Q: What does MACE-MPA-0 (machine-learned potential) give for TaNSe (No. 14)?
A: The energy of formation is -0.73 eV/atom.

Q: What does DFT (PBEsol) give for CoPt2RuSi4 (Pm) (at 3 GPa)?
A: The volume is 13.4 Å³/atom.

Q: What does GW (G₀W₀@PBE) give for c-boron nitride (-2.4% axial strain in the [110] direction)?
A: The calculated smallest direct gap is 10.56 eV.
When BN (hexagonal (layered), P63/mmc) is measured, the smallest direct gap is 6.42 eV (film, 300 K, photocurrent excitation spectroscopy).

Task: estimate the DFT (PBEsol) result for an ultrathin sheet of LuInAsCl.
Answer: mean distance to the nearest neighbour 2.773 Å, height between the outermost atoms 4.893 Å, lattice constant a 3.917 Å and mean distance from the In site to its 3 nearest neighbours 2.890 Å

Task: estimate the DFT (PBEsol) result for La$_{2}$Si$_{2}$O$_{7}$ (lanthanum pyrosilicate) (No. 11) (remark: doubtful: two programs disagree under PBEsol).
Answer: mean electron mass 0.72 m_e

Q: What does MACE-MPA-0 (machine-learned potential) give for Mg$_{2}$GeSnO$_{6}$ (No. 9) (+0.5% (100) biaxial strain)?
A: The energy relative to the unstrained cell is 0.298 meV/atom and the mean in-plane stress, positive in tension is 0.722 GPa.

Q: What does MACE-MPA-0+D3(BJ) (machine-learned potential) give for orthorhombic zinc monoantimonide (uniaxially strained by +2% along [100], zero transverse strain) (remark: without LO-TO splitting)?
A: The top optical phonon is 195 cm-1.
Measurements on unstrained ZnSb (orthorhombic, Pbca) find a highest zone-centre phonon of 195 cm⁻¹ (single crystal, infrared reflectivity).

Q: What does DFT (PBE) give for BaNbAsO$_{6}$ (No. 149)?
A: The elastic Debye temperature is 375.1 K.

Task: estimate the r2SCAN+rVV10 result for rhombohedral germanium monoselenide (No. 160) (remark: without LO-TO splitting).
Answer: top optical phonon 171 cm-1
Measurements on GeSe (gamma, hexagonal layered, P63mc) find a highest zone-centre phonon of 269 cm⁻¹ (Raman spectroscopy).

Q: What does MACE-MPA-0 (machine-learned potential) give for InPbO$_{2}$ (No. 123)?
A: The energy of formation is -1.00 eV/atom.

Q: What does DFT-LDA give for CoMnAs$_{2}$ (No. 31)?
A: The density of states within about 0.2 eV of the Fermi level is 0.890 states/eV per atom, the spin polarisation near the Fermi level is -62.35 % and the largest spin moment on one atom is 1.370 μB.

Q: What does PBE0 give for KTaO$_{3}$ (potassium tantalum oxide) (No. 221)?
A: The calculated smallest direct gap is 4.821 eV.
When it is measured, the smallest direct gap is 4.35 eV (single crystal, spectroscopic ellipsometry).

Task: estimate the rSCAN result for ScAl (No. 227) (remark: doubtful).
Answer: density of states within about 0.2 eV of the Fermi level 1.144 states/eV per atom

Task: estimate the DFT (PBE) result for LaMnO$_{3}$ (lanthanum manganese oxide) (No. 167) (ferromagnetic (0001) planes stacked antiferromagnetically) (remark: doubtful: it includes the strain energy of another functional's geometry).
Answer: energy relative to the ferromagnetic start 187.3 meV per Mn atom

Q: What does SevenNet-l3i5 (machine-learned potential) give for NbZr$_{3}$O$_{8}$ (No. 25)?
A: The bulk modulus is 153 GPa.

Q: What does DFT (r2SCAN) give for Ca$_{3}$Cd$_{8}$ (No. 229) (remark: doubtful)?
A: The density of states within about 0.4 eV of the Fermi level is 0.416 states/eV per atom.

Task: estimate the DFT (PBE) result for ordered Ta$_{0.5}$Nb$_{0.5}$P (No. 187).
Answer: density of states within about 0.2 eV of the Fermi level 0.593 states/eV per atom and mean Fermi velocity 3.532 10⁵ m/s

Task: estimate the DFT-LDA result for Ca$_{2}$P (No. 166) (-1% (0001) biaxial strain).
Answer: volume 32.0 Å³/atom

Q: What does WC give for ZrSbS2 (Pmm2)?
A: The density of states within about 0.2 eV of the Fermi level is 0.572 states/eV per atom and the mean Fermi velocity is 3.830 10⁵ m/s.

Q: What does MACE-MPA-0 (machine-learned potential) give for Fe$_{3}$Co$_{2}$Pt (No. 123) (-2.25% (001) biaxial strain)?
A: The energy relative to the unstrained cell is 2.251 meV/atom and the mean in-plane stress, positive in tension is -1.359 GPa.

Q: What does PET-OMAD-S (machine-learned potential) give for hcp hafnium metal (No. 194) (remark: without LO-TO splitting)?
A: The top optical phonon is 116 cm-1.

Task: estimate the DFT (PBE) result for Au$_{2}$BaSnO$_{4}$ (No. 164).
Answer: density of states within about 0.2 eV of the Fermi level 0.704 states/eV per atom

Task: estimate the DFT (PBEsol) result for cubic barium tin oxide (+1% axial strain in the [111] direction).
Answer: energy relative to the unstrained cell 0.920 meV/atom and uniaxial stress, positive in tension 2.290 GPa

Q: What does AM05 give for TiNb$_{2}$CN$_{2}$ (No. 156) (remark: doubtful: it includes the strain energy of another functional's geometry)?
A: The energy of formation is -1.26 eV/atom.

Task: estimate the hybrid DFT (HSE06) result for ordered Zr$_{0.25}$Ti$_{0.75}$O$_{2}$ (No. 10) (-3% (010) biaxial strain).
Answer: calculated smallest direct gap 3.727 eV

Q: What does DFT (r2SCAN) give for ordered Sc$_{0.8}$In$_{0.2}$N (No. 71) (+3% (001) biaxial strain)?
A: The energy relative to the unstrained cell is 28.18 meV/atom and the mean in-plane stress, positive in tension is 12.66 GPa.

Q: What does PBE0@PBE give for an ultrathin sheet of AuHO$_{2}$ (-1.5% uniaxial strain along the shortest lattice vector) (remark: doubtful)?
A: The ionization energy is 8.03 eV.

Q: What does DFT-LDA give for GaAs (gallium(III) arsenide) (No. 194)?
A: The volume is 18.3 Å³/atom.
Experimentally, GaAs (F-43m) has a volume of 22.59 Å³/atom (diffraction).

Q: What does DFT (PBEsol) give for ordered In$_{0.75}$Ga$_{0.25}$Bi (No. 25) (-2.4% (100) biaxial strain)?
A: The density of states within about 0.2 eV of the Fermi level is 0.319 states/eV per atom, the energy relative to the unstrained cell is 4.174 meV/atom and the mean in-plane stress, positive in tension is -0.986 GPa.

Task: estimate the MACE-MPA-0 (machine-learned potential) result for InGaAlAs$_{3}$ (No. 44).
Answer: energy of formation -0.34 eV/atom

Task: estimate the CHGNet 0.3.0 (machine-learned potential) result for HfO2 (P42/nmc).
Answer: lowest optical phonon at the zone centre (negative if imaginary) -42.59 cm⁻¹

Q: What does PBEsol+D3(BJ) give for MgCdHgSe$_{3}$ (No. 156)?
A: The lowest optical phonon at the zone centre (negative if imaginary) is 19.86 cm⁻¹.